PBEsol predicts that PbSiGe2 in P3m1 (at 6 GPa) has a volume per atom of 24.6 Å³ per atom.

PBE predicts that Ca2ZrSnO6 in P4/mmm has a volume per atom of 13.7 Å³ per atom.

PBEsol predicts that HfTiGe2Si2 in F222 (-3% uniaxial strain along [100]) has a volume per atom of 15.3 Å³ per atom.

PBE predicts that Ni2B (dinickel boride) in I4/mcm has a volume per atom of 8.8 Å³ per atom. When Ni2B (I4/mcm) is measured, the volume is 8.82 Å³/atom (diffraction).

PBEsol predicts that Th2BiN2 in I4/mmm has a volume per atom of 22.6 Å³ per atom. When it is measured, the volume is 22.62 Å³/atom (diffraction).

PBEsol gives YInN2 in P4/nmm (-0.75% biaxial strain in the (001) plane) a volume per atom of 13.4 Å³ per atom.

PBEsol predicts that InAl3As4 in Amm2 (-0.5% biaxial strain in the (010) plane) has a volume per atom of 24.0 Å³ per atom.

PBEsol gives Li3As in P63/mmc a volume per atom of 15.7 Å³ per atom. Measurements on Li3As (P63/mmc) find a volume of 16.27 Å³/atom (diffraction).

PET-MAD-S 1.6 (machine-learned potential) predicts that Y3Si6N11 in P4bm has a volume per atom of 11.8 Å³ per atom.

PET-OMat-S (machine-learned potential) predicts that BiRuFe2O6 in R3 (at 5 GPa) (remark: not the ground state) has a volume per atom of 11.8 Å³ per atom.

PET-OMat-S+D3(BJ) (machine-learned potential) gives YScN2 in I4_1/amd a volume per atom of 12.9 Å³ per atom.

PET-MAD-S 1.6 (machine-learned potential) gives Ga2Al2B3As7 in I-4m2 (+2.4% uniaxial strain along [100]) a volume per atom of 18.9 Å³ per atom.

Buckingham (force field) predicts that fluorite TiO2 in Fm-3m has a volume per atom of 9.3 Å³ per atom. Experimentally, TiO2 (P42/mnm) has a volume of 10.39 Å³/atom (diffraction).

LDA predicts that FeCoPt2B4 in Pm (-1.6% biaxial strain in the (100) plane) has a volume per atom of 8.9 Å³ per atom.

PBE gives CdMnSe2 in R3m (remark: not the ground state) a volume per atom of 27.7 Å³ per atom.

PBE+U gives AgFe4V3O12 in C2/m a volume per atom of 10.7 Å³ per atom.